Computed values

LDA predicts that an atomically thin sheet of WCTe (space group Cmc2_1) (2-layer stack) has a theoretical energy band gap of 0.00 eV.
HSE06 predicts that MoSSe (space group P3m1) has a theoretical energy band gap of 0.80 eV. In the lab, MoSSe (P3m1) shows an optical gap of 1.68 eV (film, 1 layer, photoluminescence).
r2SCAN+rVV10 gives the (1 0 0) face of AlGa4PAs4 (space group I-4m2) (8.0 Å thick layer) a theoretical energy band gap of 1.27 eV.
LDA gives the (1 1 0) face of AlScN2 (space group P4/mmm) (8.7 Å thick layer) a theoretical energy band gap of 1.27 eV.
HSE06 gives the (110) surface of zinc-blende BP (space group F-43m) (4.8 Å film) (remark: doubtful: the step to a band edge, which was taken from another method's bands, may not hold here) a theoretical energy band gap of 0.23 eV. In the lab, bulk BP (zincblende, F-43m) shows a band gap of 2.1 eV (300 K).
rSCAN predicts that the (010) surface of Ga2Al3 (space group Immm) (6.2 Å film) has a theoretical energy band gap of 0.00 eV.
PBE predicts that the (0 0 1) face of scheelite-type WPbO4 (space group I4_1/a) (6.1 Å thick layer) has a theoretical energy band gap of 3.67 eV. When bulk WPbO4 (scheelite, I41/a) is measured, the band gap is 3.9 eV.
HSE06@PBE gives the (110) surface of In2Si2O7 (space group C2/m) (5.2 Å film) a theoretical energy band gap of 3.95 eV.
r²SCAN gives the (1 1 1) face of vacancy-ordered double perovskite Cs2TeI6 (6.7 Å thick layer) a theoretical energy band gap of 1.96 eV. When bulk Cs2TeI6 (Fm-3m) is measured, the optical gap is 1.5 eV (powder, 300 K, UV-visible absorption onset).
HSE06@PBE predicts that B2NP (space group R3m) has a theoretical energy band gap of 1.20 eV.
PBEsol+U gives SnTiGe4Si2O16 (space group Pmm2) a theoretical energy band gap of 1.98 eV.
HSE06 gives a sheet of Ge3H (with Br for the outermost H) a theoretical energy band gap of 0.60 eV.